TiHfPb$_{2}$O$_{6}$ (P4mm, No. 99), +0.8% (001) biaxial strain | MACE-MPA-0 (machine-learned potential) | V/N: 13.9 Å³/atom
Sb$_{2}$ScAlO$_{6}$ (C2/m, No. 12) | PET-OMat-S (machine-learned potential) | V/N: 12.9 Å³/atom
RuPt$_{2}$CoSi$_{4}$ (Pm, No. 6) | DFT-PBEsol | V/N: 13.6 Å³/atom
body-centered cubic Ru | DFT-PBEsol | V/N: 13.7 Å³/atom [measured: Ru (P63/mmc): volume = 13.57 Å³/atom (diffraction)]
HfO$_{2}$ (P4$_{2}$/nmc, No. 137) | AM05 | V/N: 10.9 Å³/atom [measured: HfO2 (P21/c): volume = 11.53 Å³/atom (diffraction)]
CrPbO$_{4}$ (Pnma, No. 62) | PBEsol+U | V/N: 15.0 Å³/atom [measured: volume = 14.40 Å³/atom (diffraction)]
SnSi2O6 (C2) | DFT-PBE | V/N: 14.9 Å³/atom
InN, +1.5% (0001) biaxial strain | DFT-PBEsol | V/N: 15.7 Å³/atom [measured: unstrained InN (P63mc): volume = 15.39 Å³/atom (diffraction)]
Y$_{2}$O$_{3}$ (R3m, No. 160) | optB88-vdW | V/N: 15.3 Å³/atom [measured: Y2O3 (Ia-3): volume = 15.07 Å³/atom (298 K, diffraction)]
Hf2SSe3 (P-3m1), P-3m1 order with 25% unlike pairs | PBE+D3(BJ) | V/N: 23.5 Å³/atom
Li4NCl (R-3m) | PET-OMAD-S (machine-learned potential) | V/N: 12.3 Å³/atom
SnHg$_{2}$NiLi$_{4}$ (R3m, No. 160), +1.6% uniaxial strain parallel to [0001] | PET-OMat-S (machine-learned potential) | V/N: 17.0 Å³/atom